Q: What does rVV10 give for MnC18N5H16O4 (P-1, #2)?
A: The largest single-site spin moment (m_max) is 3.193 μ_B.

Task: estimate the r2SCAN meta-GGA result for GeCu2O4 (C2/c, #15) (-0.5% biaxial strain in the (110) plane).
Answer: largest single-site spin moment (m_max) 0.665 μ_B, strain energy per atom 0.503 meV/atom and ⟨σ_∥⟩ (tension positive) -0.818 GPa
As measured, unstrained GeCu2O4 (I41/amd) has an ordered moment of 0.89 μB (for Cu, 2 K, neutron powder diffraction).

Q: What does TPSSh give for Pb4MnSe2Te3 (I4mm) (+2.4% biaxial strain in the (001) plane) (remark: not the ground state)?
A: The largest single-site spin moment (m_max) is 4.521 μ_B.

Task: estimate the BLYP result for Rb2MnBr4 (Fmmm).
Answer: largest single-site spin moment (m_max) 4.464 μ_B

Task: estimate the DFT-LDA result for NiCO5 (P1, #1) (spins 90° spiral).
Answer: largest single-site spin moment (m_max) 0.822 μ_B and total energy relative to the ferromagnetically initialised calculation -0.209 meV per Ni atom

Task: estimate the vdW-DF-cx result for α-O (C2/m) (at 4.5 GPa).
Answer: largest single-site spin moment (m_max) 0.808 μ_B

Task: estimate the vdW-DF2 result for grattarolaite (Fe3PO7) (remark: not the ground state).
Answer: largest single-site spin moment (m_max) 3.952 μ_B
In experiments on it, the ordered moment is 4.14 μB (rhombohedral, for Fe, neutron powder diffraction).

Q: What does HSE06+D3(BJ) give for HfVSn2S8 (P3m1) (spins alternating (10-10) planes)?
A: The largest single-site spin moment (m_max) is 1.074 μ_B and the energy relative to the ferromagnetically initialized configuration is -35.50 meV per V atom.